First-principles data

crystal  symmetry  case  functional  remark  result  experiment
Au2Ag4InSn3  Amm2  -  r2SCAN meta-GGA  -  volume per atom 21.2 Å³ per atom  -
W$_{3}$S$_{2}$Te$_{2}$Se$_{2}$  Imm2, orthorhombic  -  DFT (PBEsol)  doubtful: it includes the strain energy of another functional's geometry  formation energy referenced to the P$\bar{6}$m2 phases of W$_{3}$S$_{2}$Se$_{4}$ and W$_{3}$S$_{2}$Te$_{4}$ -1.694 meV per atom  -
Cu$_{2}$TlInTe$_{4}$  C2, monoclinic  -  DFT-LDA  doubtful: it includes the strain energy of another functional's geometry  formation energy referenced to the I$\bar{4}$2d phases of CuInTe$_{2}$ and CuTlTe$_{2}$ 0.505 meV per atom  -
Sc$_{3}$VO$_{6}$  R3, rhombohedral  -  DFT (PBEsol)  -  ΔH$_{f}$ -3.27 eV atom⁻¹  -
Ga$_{4}$AlAs$_{4}$Sb  R3m, rhombohedral  -  DFT-LDA  doubtful: it includes the strain energy of another functional's geometry  ΔH$_{f}$ -0.30 eV atom⁻¹  -
P-Ti$_{3}$AlC  -  Nb replacing Al (Nb$_\text{Al}$), 14.3% Nb doping  r2SCAN meta-GGA  -  DOS within ~0.4 eV of E$_{F}$ 0.597 states/eV per atom  -
KAgSiF$_{6}$  P312, trigonal  neutral O interstitial defect (O$_\text{i}$), supercell of 27 atoms  TPSSh  -  computed width of the largest electronic gap close to E$_{F}$ 2.993 eV; computed energy separation between the highest filled and lowest empty states 0.000 eV; net spin magnetisation per cell 2 Bohr magnetons; largest local spin magnetic moment μ$_{spin}$ 0.946 Bohr magnetons  -
ilmenite CdSnO3  R-3  Hf substituting for Cd, 1 in 8  r2SCAN meta-GGA  -  cell length a 5.530 Å; c lattice constant 14.99 Å; average bond length at the dopant site (6 nearest neighbors) 2.134 Å; change in average atomic volume 0.927 %  -
WCo$_{5}$Pt$_{6}$(010) surface  Cmmm, orthorhombic  d$_{slab}$ = 17.0 Å  r2SCAN meta-GGA  -  computed band gap E$_{g}$ 0.00 eV  -
CaAu$_{2}$AgZn$_{2}$  P$\bar{3}$m1, trigonal  Li replacing Zn (Li$_\text{Zn}$), substituted fraction x = 1/12  r2SCAN meta-GGA  -  ΔE$_{sub}$ -0.25 eV  -
ordered Mg$_{0.6}$Hg$_{0.4}$Se(100) surface  I$\bar{4}$m2, tetragonal  d$_{slab}$ = 8.5 Å  HISS  -  computed band gap E$_{g}$ 2.26 eV  -
ThCuPO(100) surface  P4/nmm, tetragonal  d$_{slab}$ = 5.8 Å  r2SCAN+D4  -  E$_{vac}$ − E$_{F}$ 3.37 eV  -
CrB-type MnB  -  -  r2SCAN meta-GGA  -  net magnetization 1.04 μB per atom  saturation moment per atom 0.77 μB (10 K, vibrating-sample magnetometry)
LaAuGaAl$_{2}$(100) surface  Imm2, orthorhombic  d$_{slab}$ = 4.3 Å  WC  doubtful: it includes the strain energy of another functional's geometry  γ$_{surf}$ 1.35 J/m²  -
Hf$_{3}$TiV$_{2}$Si$_{4}$Ge$_{2}$  Pmm2, orthorhombic  -  r2SCAN meta-GGA  -  ΔH$_{f}$ -0.34 eV atom⁻¹  -
Cu3Au-type PtNi$_{3}$  -  Bi replacing Pt (Bi$_\text{Pt}$), substituted fraction x = 1/8  mBEEF  doubtful  net spin magnetisation per cell 22.01 Bohr magnetons  -
IrAl$_{3}$  P6$_{3}$/mmc, hexagonal  In replacing Ir (In$_\text{Ir}$), 12.5% In doping  r2SCAN meta-GGA  -  DOS within ~0.4 eV of E$_{F}$ 0.206 states/eV per atom  -
HgGa$_{2}$Se$_{2}$  C2/m, monoclinic  -  HSE06 hybrid DFT  -  computed band gap E$_{g}$ 1.80 eV  -
Ba$_{3}$Ca$_{3}$As$_{4}$P$_{2}$  R32, rhombohedral  -  MACE-MPA-0 (machine-learned potential)  -  volume per atom 30.6 Å³ per atom  -
Ag$_{2}$SiSe$_{3}$(010) surface  P2$_{1}$/c, monoclinic  d$_{slab}$ = 6.9 Å  HISS+SOC  -  computed direct gap E$_{g}$,dir 2.642 eV  -
LiBaBi(100) surface  P4/nmm, tetragonal  d$_{slab}$ = 14.9 Å  HISS  -  computed direct gap E$_{g}$,dir 1.343 eV  -
cubic InN  -  Nb replacing In (Nb$_\text{In}$), substituted fraction x = 1/16  DFT-LDA  doubtful  net spin magnetisation per cell 0.000 Bohr magnetons  -
Mg$_{3}$LaAl$_{8}$  P3, trigonal  -  r2SCAN+SOC  -  DOS within ~0.4 eV of E$_{F}$ 0.393 states/eV per atom  -
La4CoSnBi  P21/m  neutral Sn vacancy, 28-atom cell  r2SCAN+rVV10  -  DOS within ~0.4 eV of E$_{F}$ 0.703 states/eV per atom  -